Computed values

crystal, space group, measured, theory, remark, bulk modulus [GPa]
In₂PAs, R3m, -, PET-OMat-S (machine-learned potential), -, 53
Zr2RuNb2N5, R3m, -, PET-OMAD-S (machine-learned potential), -, 258
VNBr, Cmmm, -, PET-OMat-S (machine-learned potential), -, 108
zinc-blende GaSb, F4̄3m, "bulk modulus 57.4 GPa (single crystal, 302 K, from single-crystal elastic constants)", LDA, -, 56
Na₃As, P6₃/mmc, bulk modulus 24.5 GPa (α), PBEsol, -, 23
TiTaCo3Al3, Pmm2, -, EAM (force field), doubtful: it relaxed to a cell whose proportions differ from the given one's by over 8%, 139
wurtzite ZnS, P63mc, bulk modulus 76 GPa (single crystal), PET-OMAD-S (machine-learned potential), -, 75
TiPtNi2Si8, Cmmm, -, PET-OMat-S (machine-learned potential), -, 131
B₂PAs, P4̄m2, -, LDA, -, 154
Mg₃Hg, Pm3̄m, -, PBEsol, -, 47
MoAsBr, R3m, -, LDA, -, 60
TiFePd, Imma, -, PET-OMat-S (machine-learned potential), -, 149
KBaI₂Br, P4/mmm, -, AM05, -, 14
InGaSe₂, R3m, -, PET-MAD-S 1.6+D3(BJ) (machine-learned potential), -, 32
MnFe₂Ni₃, P4/mmm, -, MEAM (force field), -, 173
pyrite-type PdS₂, -, -, PBEsol, doubtful: the cell is unstable against strain in DFT, 115
K₂TaBiS₆, P4/mmm, -, SevenNet-0 (machine-learned potential), -, 40
CSi₉, I4̄m2, -, GFN1-xTB (tight binding), -, 103
HfWN2, P-6m2, -, r²SCAN, -, 315
GeSi₃, Cmcm, -, r²SCAN, -, 91
CrAl₅, R3̄c, -, PET-OMat-S (machine-learned potential), -, 95
TaSi₂, I4/mmm, "TaSi2 (P6422): bulk modulus 192.5 GPa (295 K, resonant ultrasound spectroscopy)", r2SCAN+rVV10, -, 194
Mg3O2S, P-3m1, -, SevenNet-0 (machine-learned potential), -, 95
Sc₂YN₃, Immm, -, PBE, -, 181